DFT results

## Sc-Zr-Co compound Sc₂Zr₃Co₂ (C2/m), at 6 gigapascals
N12 results
DOS near EF (about ±0.2 eV): 1.163 states/eV per atom

## Ba-Cu-Pd-Zn compound Ba₂CuPd₃Zn₄ (C222)
SG4 results
DOS near EF (about ±0.2 eV): 0.469 states/eV per atom

## As1 Lu4 Te3 (Cmmm)
PBEsol results
DOS near EF (about ±0.2 eV): 0.389 states/eV per atom

## Cu3 Mg1 S2 Se2 (R3m)
HSE06 results
DOS near EF (about ±0.2 eV): 0.519 states/eV per atom

## plutonium cobalt carbide PuCoC₂ (Amm2), +2.25% equibiaxial strain in (001), other strain components zero
PBEsol+SOC results
DOS near EF (about ±0.2 eV): 1.460 states/eV per atom
maximum local spin moment: 4.375 μB
maximum magnitude of the site-projected orbital moment: 2.583 μB

## lithium calcium silver phosphide Li₂CaAg₂P₂ (R3̄m), -1.6% (101̄0) biaxial strain
HSE06 results
DOS near EF (about ±0.2 eV): 0.025 states/eV per atom

## Ir-Rh compound IrRh₃ (Pm3̄m)
LDA results
DOS near EF (about ±0.2 eV): 1.194 states/eV per atom
mean Fermi speed: 5.060 10⁵ m/s

## Ti-Ni-Cd-Ga compound Ti₂Ni₄CdGa (P4/mmm)
HSE06 results
remark: doubtful: the k-mesh, or the interpolation on it, may be too coarse
DOS near EF (about ±0.2 eV): 0.507 states/eV per atom

## Se3 Te1 Ti1 Zr1 (Cm)
r²SCAN-L results
DOS near EF (about ±0.2 eV): 0.198 states/eV per atom

## nickel palladium silicide NiPdSi (P4/nmm)
MS-B86bl results
DOS near EF (about ±0.2 eV): 0.418 states/eV per atom

## lead platinum nitride PbPtN (P4₂/mmc)
HSE06 results
DOS near EF (about ±0.2 eV): 0.248 states/eV per atom

## Ti-W compound Ti₄W₅ (P3̄m1), +2% (101̄0) biaxial strain
HSE03 results
DOS near EF (about ±0.2 eV): 1.050 states/eV per atom
elastic strain energy: 11.68 meV/atom
mean in-plane normal stress in the tension-positive convention: 5.348 GPa

## strontium copper oxide Sr₂Cu₃O₅ (Cmmm), +2% (010) biaxial strain
HSE06 results
DOS near EF (about ±0.2 eV): 0.256 states/eV per atom
elastic strain energy: 4.502 meV/atom
mean in-plane normal stress in the tension-positive convention: 2.787 GPa

## Hf1 Se3 Te1 V1 (P3m1)
HSE06 results
DOS near EF (about ±0.2 eV): 0.255 states/eV per atom
near-EF spin polarization: 50.71 %
maximum local spin moment: 1.828 μB

## NbW2Mo4 (C2/m), at 4 GPa
SOGGA results
DOS near EF (about ±0.2 eV): 0.478 states/eV per atom

## Ba1 Cl1 N1 Pb1 (Pmm2)
PBEsol results
DOS near EF (about ±0.2 eV): 0.270 states/eV per atom
mean Fermi speed: 4.000 10⁵ m/s

## Ni-Au compound Ni₃Au (P6₃/mmc), keeping the Ni₃In lattice
PBEsol+SOC results
DOS near EF (about ±0.2 eV): 1.877 states/eV per atom
maximum local spin moment: 0.521 μB
maximum magnitude of the site-projected orbital moment: 0.037 μB

## Co4N (Pm-3m), +2% uniaxial strain along [001]
SCAN results
DOS near EF (about ±0.2 eV): 0.966 states/eV per atom
near-EF spin polarization: -78.05 %
maximum local spin moment: 2.056 μB
expt.: Co4N (Pm-3m): ordered moment 1.48 μB (film, for Co, 300 K, XMCD)

## Cr1 S4 Se2 V2 (P3m1), +2.25% (0001) biaxial strain
vdW-DF-C09 results
DOS near EF (about ±0.2 eV): 0.452 states/eV per atom
near-EF spin polarization: -48.39 %
maximum local spin moment: 0.726 μB

## niobium vanadium silicide NbV₂Si₆ (C222)
optB88-vdW results
DOS near EF (about ±0.2 eV): 0.499 states/eV per atom

## Nb-Pb compound Nb₅Pb (Cmmm), -1% (010) biaxial strain
HSE06 results
DOS near EF (about ±0.2 eV): 0.626 states/eV per atom
elastic strain energy: 3.357 meV/atom
mean in-plane normal stress in the tension-positive convention: -2.819 GPa

## Cr-Ru-Ir compound CrRu₂Ir₆ (C2/m), +1.6% equibiaxial strain in (001), other strain components zero
HSE06 results
DOS near EF (about ±0.2 eV): 0.690 states/eV per atom

## titanium aluminum tin carbide Ti₄AlSnC₂ (P6̄m2)
LDA results
DOS near EF (about ±0.2 eV): 0.338 states/eV per atom

## InAg2Sb (P4/mmm)
LDA results
DOS near EF (about ±0.2 eV): 0.435 states/eV per atom
mean Fermi speed: 9.170 10⁵ m/s